Computed values

Within PBEsol, the (110) facet of cubic ScTaFe2 (Fm-3m, #225) (4.3 Å slab) (remark: doubtful) is found to have a surface energy of 2.20 J/m2.
A two-dimensional (2D) nanosheet of rhombohedral MoSeTe (R3m, #160) (3L) was studied in HSE06@PBE, where its calculated band gap equals 0.58 eV.
Within LDA, the (311) facet of cubic Al2Ru (Fm-3m, #225) (12.2 Å slab) is found to have a surface energy of 2.12 J/m2.
The (100) facet of beta-GeTe (18.0 Å slab) was studied in RPBE (remark: doubtful: it includes the strain energy of another functional's geometry), where its surface energy equals -0.01 J/m2.
The (010) surface of Hg3ZnSe2Te2 (Cm) (8.7 Å film) was studied in r²SCAN+rVV10, where its calculated band gap equals 1.05 eV.
The (11-20) facet of delafossite LaCuO2 (R-3m, #166) (7.7 Å slab) was studied in PBE, where its calculated smallest direct gap equals 2.172 eV.
K2ZnS2O6 (R-3m) was studied in PW91, where its hole mass (harmonic mean over directions) equals 6.914 m_e.
Within PBE+D4, rhombohedral InGaZnO4 (R3m, #160) is found to have a calculated widest gap near the Fermi level of 1.095 eV and a calculated gap between filled and empty levels of 1.095 eV. Experiment gives InGaZnO4 (R-3m) a band gap of 3.27 eV (powder, optical gap).